{"compound": "Ga1 Sc3", "space_group": "Pm-3m", "method": "PBEsol", "bulk modulus [GPa]": 69}
{"compound": "Al3 Cu3 Ni1", "space_group": "R3m", "method": "EAM (force field)", "remark": "doubtful: it relaxed to a cell whose proportions differ from the given one's by over 8%", "bulk modulus [GPa]": 84}
{"compound": "In3 Mg1 Nb6 Zn2", "space_group": "I4mm", "method": "PET-OMat-S (machine-learned potential)", "bulk modulus [GPa]": 126}
{"compound": "spinel cadmium indium oxide", "method": "PBEsol", "bulk modulus [GPa]": 141}
{"compound": "La2PtSi", "space_group": "P21/m", "method": "PET-OMAD-S (machine-learned potential)", "bulk modulus [GPa]": 76}
{"compound": "Fe8 Sn1", "space_group": "I4/mmm", "method": "PET-OMat-S (machine-learned potential)", "bulk modulus [GPa]": 136}
{"compound": "lutetium(III) phosphate", "space_group": "P4/nbm", "method": "MACE-MPA-0 (machine-learned potential)", "bulk modulus [GPa]": 162, "measured": "LuPO4 (I41/amd): bulk modulus 184 GPa (powder, high-pressure X-ray diffraction)"}
{"compound": "Fe14CoNi", "space_group": "I4/mmm", "method": "MEAM (force field)", "bulk modulus [GPa]": 180}
{"compound": "Cs2 H4 Pd1", "space_group": "I4/mmm", "method": "r2SCAN", "bulk modulus [GPa]": 12}
{"compound": "As1 In5 P2 Sb2", "space_group": "Imm2", "method": "PET-OMat-S (machine-learned potential)", "bulk modulus [GPa]": 45}
{"compound": "Ir1 Ni2 Sc4", "space_group": "R-3m", "method": "PBEsol", "bulk modulus [GPa]": 103}
{"compound": "Ir1 Sb2 Sc6", "space_group": "P-62m", "method": "PET-OMAD-S (machine-learned potential)", "bulk modulus [GPa]": 79}